Computed values

We ran DFT-PBEsol on a sheet of HfS2 and found that its ionization potential is 6.3 eV.
When Na6GeTe (No. 187) is calculated with optB88-vdW, the formation energy is -0.4 eV/atom.
When GaAl2As3 (No. 156) (on the lattice of GaAl2P3) is calculated with DFT-PBE, the mean distance to the nearest neighbour is 2.383 Å and the mean distance from the As site to its 4 nearest neighbours is 2.384 Å.
When MgCd2ZnTe4 (I-4) (+1% biaxial strain in the (001) plane, other dimensions held) is calculated with TASK, the calculated smallest direct gap is 2.419 eV.
When chalcopyrite MgSiN2 is calculated with DFT-PBE, the mean electronic relative permittivity is 4.426, the long-wavelength refractive index (mean over directions) is 2.104 and the birefringence (extraordinary less ordinary index) is 0.076.
When MgPbSSe (No. 156) is calculated with DFT-PBEsol, the volume is 30 Å³/atom.
When BaSrTi2O6 (No. 225) (-0.75% biaxial strain in the (111) plane) is calculated with DFT-PBEsol, the volume is 12 Å³/atom.
When ZnGeTi2O6 (No. 146) (-3% biaxial strain in the (0001) plane, other dimensions held) is calculated with DFT-r2SCAN (remark: doubtful), the energy relative to the unstrained cell is 27.48 meV/atom.
We ran DFT-PBE on NaBiO2 (No. 11) (remark: without LO-TO splitting) and found that its highest zone-center phonon is 503 cm-1.
We ran r2SCAN+rVV10 on MoWTe4 (P-6m2) and found that its electron effective mass is 0.46 m_e.
When Sr2HfPbO6 (No. 225) is calculated with DFT-r2SCAN, the formation energy is -2.8 eV/atom.
We ran MACE-MPA-0 (machine-learned potential) on SnO2 (No. 152) and found that its energy relative to the P3221 structure is 0.00 meV/atom.
When IrNi3Si4 (No. 6) is calculated with DFT-PBEsol, the volume is 13 Å³/atom.
We ran rigid-ion Morse (force field) on TiZrO4 (Cmmm) (at 5 GPa) and found that its bulk modulus is 270 GPa. Experimentally, TiZrO4 (columbite-type (alpha-PbO2), disordered cations, Pbcn) has a bulk modulus of 144 GPa (ceramic, 300 K, high-pressure x-ray diffraction).
We ran GFN1-xTB (tight binding) on Ge3C (P63mc) and found that its elastic constant C44 is 35.59 GPa, its Poisson's ratio (Hill average) is 0.350, its Vickers hardness (empirical estimate) is 4.772 GPa, its longitudinal speed of sound in a polycrystal is 5.166 km/s, its transverse speed of sound in a polycrystal is 2.480 km/s and its elastic Debye temperature is 313.5 K.
When PdSeS (No. 29) (+1.5% biaxial strain in the (001) plane, other dimensions held) is calculated with rVV10 (remark: without LO-TO splitting), the highest zone-center phonon is 339 cm-1.
When B2PN (P-4m2) (-0.8% biaxial strain in the (001) plane) is calculated with PBE+D3, the electron effective mass is 0.28 m_e.
When SnGe2SiO8 (C2) (-3% biaxial strain in the (100) plane) is calculated with DFT-PBEsol, the lattice constant a is 7.164 Å, the lattice constant b is 6.803 Å, the lattice constant c is 7.198 Å, the density is 3.977 g/cm³, the mean distance to the nearest neighbour is 1.719 Å and the shortest distance from Ge to its first shell of neighbours is 1.744 Å.
When BaSnO2Te (No. 123) is calculated with PW91, the density of states at the Fermi level is 0.356 states/eV per atom.
When ScIn2AlN4 (P4mm) is calculated with MACE-MPA-0 (machine-learned potential), the formation energy is -0.6 eV/atom.
We ran CHGNet 0.3.0 (machine-learned potential) on La2CoSnO6 (No. 225) and found that its lowest optical phonon at the zone centre (negative if imaginary) is -271.8 cm⁻¹.
When TiRuO3 (No. 161) (at 7.5 GPa) is calculated with PET-MAD-S 1.6 (machine-learned potential) (remark: doubtful: it relaxed to a cell whose proportions differ from the given one's by over 8%), the volume is 10 Å³/atom.
When SrHF (No. 216) is calculated with DFT-PBEsol, the volume is 16 Å³/atom.
When VPtSSe3 (No. 156) (-4.5% biaxial strain in the (0001) plane) is calculated with PBE+D3(BJ), the magnetic moment is 0.2 μB/atom.
When Fe2CoNi (No. 119) (+1.2% uniaxial strain along [110]) is calculated with DFT-PBEsol, the mean transverse strain is -0.363 %.
When Ti2HfCN2 (No. 156) is calculated with TPSS, the formation energy is -1.6 eV/atom.
We ran DFT (LDA) on Mn2Fe2Ni (No. 42) (remark: doubtful: it includes the strain energy of another functional's geometry) and found that its formation energy is 0.1 eV/atom.
When HfSnS3O (No. 8) (+2.4% uniaxial strain along [010]) is calculated with DFT-r2SCAN, the hole mass (harmonic mean over directions) is 1.159 m_e, the energy relative to the unstrained cell is 4.900 meV/atom and the uniaxial stress, positive in tension is 3.176 GPa.
When Sn2Ge5Si (No. 6) is calculated with DFT-PBEsol, the shortest distance from Ge to its first shell of neighbours is 2.435 Å and the longest distance from Ge to its first shell of neighbours is 2.625 Å.
We ran MACE-MPA-0 (machine-learned potential) on Sn3GeO8 (No. 3) (+1% uniaxial strain along [010]) and found that its volume is 12 Å³/atom.
When MgPb4SSe4 (No. 107) (+0.8% biaxial strain in the (110) plane) is calculated with DFT-PBE, the electron effective mass is 0.26 m_e.
We ran DFT-PBE on ZnAl6SnN8 (No. 6) (-3% uniaxial strain along [010]) and found that its volume is 11 Å³/atom.